Calculated properties

When monoclinic ordered In₀.₅Ga₀.₅As [Cm, No. 8] (under biaxial strain of +0.75% in the (001) plane) is calculated with HISS, the volume is 25.3 Å³ per atom. We ran r²SCAN on rhombohedral MgGa₂HfO₆ [R3, No. 146] (+1.2% [112̄0] uniaxial strain) and found that its volume is 10.5 Å³ per atom. We ran Hartree-Fock on rhombohedral CdZnAl₄O₈ [R3m, No. 160] and found that its volume is 10.0 Å³ per atom. Experimentally, unstrained Bi2O2Se (I4/mmm) has a volume of 18.49 Å³/atom (diffraction). When tetragonal Bi₂O₂Se [I4/mmm, No. 139] (under biaxial strain of +3% in the (110) plane) is calculated with HSE, the volume is 19.2 Å³ per atom. When NdPt2 (Fd-3m) is measured, the volume is 18.98 Å³/atom (diffraction). We ran MS-B86bl on NdPt2 [Fd-3m] and found that its volume is 19.0 Å³ per atom. When Al4N2PSb [Pm] is calculated with SevenNet-0 (machine-learned potential), the volume is 16.5 Å³ per atom. We ran r²SCAN on In2MnMgF6 [Fm-3m] and found that its volume is 14.3 Å³ per atom. When tetragonal Li₄CaN₂ [I4₁/amd, No. 141] is calculated with vdW-DF2, the volume is 13.2 Å³ per atom. When monoclinic Ga₂AlSbAs₂ [Cm, No. 8] is calculated with BLYP, the volume is 27.0 Å³ per atom. Experiment gives NaCl (Fm-3m) a volume of 22.19 Å³/atom (diffraction). When hexagonal NaCl [P6₃/mmc, No. 194] is calculated with HISS, the volume is 27.1 Å³ per atom. When orthorhombic Nb₃V₂Cr [Cmmm, No. 65] (under biaxial strain of +1.2% in the (001) plane) is calculated with rMS-RPBEl (remark: doubtful: it relaxed to a cell whose proportions differ from the given one's by over 8%), the volume is 15.5 Å³ per atom. When tetragonal Li₂GaAlSe₄ [I4̄2m, No. 121] is calculated with r²SCAN, the volume is 22.9 Å³ per atom. We ran GGA-PBEsol on rhombohedral MgHg₆Se₅Te₂ [R3m, No. 160] and found that its volume is 30.1 Å³ per atom. When rhombohedral Hf₂V₃Ag [R3̄m, No. 166] is calculated with r²SCAN, the volume is 16.7 Å³ per atom. When monoclinic MgHg₂Se₃ [Cm, No. 8] is calculated with SOGGA, the volume is 27.7 Å³ per atom. When trigonal SnHgBe₂Te₄ [P3m1, No. 156] is calculated with PET-MAD-S 1.6 (machine-learned potential), the volume is 29.9 Å³ per atom.